Computed values

We ran r2SCAN meta-GGA on Ca2NiRhSi2 in P-4m2 and found that its volume is 19 Å³/atom. When Ca2Co3O8 in P-1 is calculated with r2SCAN+U, the elastic stiffness C24 is 7.2 GPa, the elastic stiffness C25 is 14.1 GPa, the elastic stiffness C26 is 1.8 GPa, the elastic stiffness C34 is 9.7 GPa, the elastic stiffness C35 is 7.8 GPa and the elastic stiffness C36 is -4.6 GPa. We ran r2SCAN+rVV10 on C9H7NS in P2_12_12_1 and found that its electron effective mass for density of states calculations is 9.1 m0, its N_C (300 K) is 6.9e+20 cm^-3, its energy separation to the next conduction band is 0.00 eV, its effective mass of holes is 20 m0, its DOS effective mass m*_DOS (holes) is 17 m0 and its valence band effective density of states N_v at 300 K is 1.8e+21 cm^-3. When LaCr3(BO3)4 in R32 is calculated with r2SCAN+U, the elastic stiffness C11 is 362 GPa, the elastic stiffness C12 is 175 GPa, the elastic stiffness C13 is 119 GPa, the elastic stiffness C33 is 209 GPa, the elastic stiffness C44 is 67.9 GPa and the elastic stiffness C14 is 39.8 GPa. As measured, C2H8Cl2MnN4O2 (Iba2) has a volume of 11.13 Å³/atom (295 K, diffraction). We ran r2SCAN+rVV10 on C2H8Cl2MnN4O2 in Iba2 and found that its volume is 11 Å³/atom. When FeRh4Zn2Ga in P4/mmm is calculated with r2SCAN meta-GGA, the density of states at the Fermi level is 0.33 per eV per atom. When NbPd2Al3 in P4/mmm is calculated with r2SCAN meta-GGA, the bulk elastic modulus is 166 GPa. We ran HSE06 hybrid DFT on InVF6 in P-31c and found that its calculated energy band gap is 3.7 eV. We ran r2SCAN+rVV10 on C14H18F4I2N2S2 in P-1 and found that its average QTAIM atomic volume of C is 8.6 Å^3, its average QTAIM atomic volume of H is 6.0 Å^3, its average QTAIM atomic volume of N is 11.3 Å^3, its average QTAIM atomic volume of S is 26.5 Å^3, its average QTAIM atomic volume of I is 39.8 Å^3 and its average QTAIM atomic volume of F is 15.1 Å^3. When CaCrSi2O6 in C2/c is calculated with r2SCAN+U (remark: elastically unstable), the elastic stiffness C11 is 180 GPa, the elastic stiffness C12 is 84.2 GPa, the elastic stiffness C13 is 64.5 GPa, the elastic stiffness C22 is 140 GPa, the elastic stiffness C23 is 55.8 GPa and the elastic stiffness C33 is 275 GPa. When Fe6ZnInN2 in R-3m is calculated with r2SCAN meta-GGA, the density of states at the Fermi level is 0.68 per eV per atom. We ran r2SCAN meta-GGA on Eu2Mn5Al12 in R-3m and found that its bulk elastic modulus is 81 GPa.